First-principles data

Formula & Symmetry & Case & Method & Remark & Result & experiment \\
\hline
Ga$_{8}$CuSc$_{2}$ & P4/mmm & - & r2SCAN & - & density 6.420 g/cm³; mean distance to the nearest neighbour 2.682 Å; lattice constant a 4.178 Å; lattice constant c 10.54 Å; mean distance from the Sc site to its 13 nearest neighbours 2.927 Å & - \\
Mg5CuO6 & P2/m & - & PBE & - & density 4.034 g/cm³; mean distance to the nearest neighbour 2.070 Å; lattice constant a 5.172 Å; lattice constant b 3.034 Å; lattice constant c 7.376 Å; β of the conventional cell 91.53 ° & - \\
NiCo$_{2}$Ru$_{3}$ & P$\bar{3}$m1 & - & PBEsol & - & density 11.07 g/cm³; mean distance to the nearest neighbour 2.409 Å; lattice constant a 4.067 Å; lattice constant c 5.023 Å; mean distance from the Ru site to its 8 nearest neighbours 2.524 Å & - \\
MnCoP & Pnma & - & PBEsol & - & density 7.403 g/cm³; mean distance to the nearest neighbour 2.230 Å; lattice constant a 5.772 Å; lattice constant b 3.413 Å; lattice constant c 6.597 Å; shortest distance from Co to another atom 2.159 Å & a = 5.937, b = 3.5, c = 6.716 Å (diffraction, on the paper's own axes) \\
Zn$_{2}$AlPtEu & Imm2 & - & PBEsol & - & density 8.943 g/cm³; mean distance to the nearest neighbour 2.637 Å; lattice constant a 4.008 Å; lattice constant b 4.202 Å; lattice constant c 11.13 Å; mean distance from the Zn site to its first shell of neighbours 2.566 Å & - \\
cubic ZrO2 & Fm-3m & - & PBE & - & density 6.163 g/cm³; mean distance to the nearest neighbour 2.209 Å; lattice constant a 5.102 Å; mean distance from the Zr site to its 8 nearest neighbours 2.209 Å & density = 5.9 g/cm³ (cubic, stabilised with CaO), a = 5.143 Å (diffraction) \\
Zr$_{3}$GeO$_{8}$ & Amm2 & - & PBE & - & density 5.763 g/cm³; mean distance to the nearest neighbour 1.970 Å; lattice constant a 3.632 Å; lattice constant b 6.930 Å; lattice constant c 10.86 Å; mean distance from the Ge site to its 4 nearest neighbours 1.913 Å & - \\
IrCo2CuAl2 & P-4m2 & - & PBEsol & not the ground state & density 7.947 g/cm³; mean distance to the nearest neighbour 2.413 Å; lattice constant a 4.146 Å; lattice constant c 5.197 Å; mean distance from the Co site to its 10 nearest neighbours 2.672 Å & - \\
TaVS5 & Pm & - & PBE & - & density 3.442 g/cm³; mean distance to the nearest neighbour 2.219 Å; lattice constant a 4.789 Å; lattice constant b 4.273 Å; lattice constant c 9.246 Å; β of the conventional cell 90.63 ° & - \\
NbP & P-6m2 & - & PBEsol & - & density 6.606 g/cm³; mean distance to the nearest neighbour 2.523 Å; lattice constant a 3.290 Å; lattice constant c 3.321 Å; shortest distance from Nb to another atom 2.523 Å & NbP (tetragonal, I41md): density = 6.5 g/cm³ (298 K) \\
Bi$_{2}$TiCd & R3m & - & PBEsol & - & density 8.585 g/cm³; mean distance to the nearest neighbour 2.843 Å; lattice constant a 4.361 Å; lattice constant c 20.37 Å; mean distance from the Bi site to its first shell of neighbours 3.154 Å & - \\
beta-MoSi$_{2}$ & P6$_{4}$22 & - & PBE & - & density 6.205 g/cm³; mean distance to the nearest neighbour 2.571 Å; lattice constant a 4.618 Å; lattice constant c 6.614 Å; mean distance from the Mo site to its 10 nearest neighbours 2.632 Å & density = 6.29 g/cm³ (C40, hexagonal, X-ray), a = 4.596, c = 6.55 Å (CrSi2 type, hexagonal, 300 K) \\
Ga3AlP2Bi2 & Amm2 & - & PBE & - & density 5.601 g/cm³; mean distance to the nearest neighbour 2.525 Å; lattice constant a 4.195 Å; lattice constant b 8.401 Å; lattice constant c 12.05 Å; mean distance from the Bi site to its 4 nearest neighbours 2.709 Å & - \\
BeCdSSe & Pmm2 & - & r2SCAN & - & density 4.627 g/cm³; mean distance to the nearest neighbour 2.291 Å; lattice constant a 3.773 Å; lattice constant b 3.853 Å; lattice constant c 5.740 Å; mean distance from the Be site to its 4 nearest neighbours 2.228 Å & - \\
InB$_{3}$N$_{2}$As$_{2}$ & Pmm2 & - & rVV10 & - & density 4.409 g/cm³; mean distance to the nearest neighbour 1.677 Å; lattice constant a 3.298 Å; lattice constant b 6.368 Å; lattice constant c 5.830 Å; mean distance from the In site to its 2 nearest neighbours 1.993 Å & - \\
4H-SiC & P6$_{3}$mc & P63mc configuration 1 prior to optimization & rVV10 & - & density 3.140 g/cm³; mean distance to the nearest neighbour 1.901 Å; lattice constant a 3.104 Å; lattice constant c 10.17 Å; shortest distance from Si to another atom 1.899 Å & density = 3.2 g/cm³ (4-layer polytype, ceramic, sintered, mixed 4H/6H, powder with 1.69 wt% O), a = 3.07, c = 10.1 Å (4H, 300 K) \\